Simulation summary

When unstrained BiCuOS0.5Se0.5 (alloy, P4/nmm) is measured, the band gap is 0.89 eV (infrared diffuse reflectance). HSE06+D3(BJ) gives Cu₂Bi₂O₂SSe in P4mm, No. 99 (under uniaxial strain of -1.2% in the [001] direction) a calculated band-gap energy of 1.38 eV. Experiment gives unstrained TaRh (phase not stated) a band gap of 0 eV (a metal, no gap). HSEsol predicts that TaRh intermetallic in P4/mmm, No. 123 (cell parameters taken from TaPt) has a calculated band-gap energy of 0.00 eV.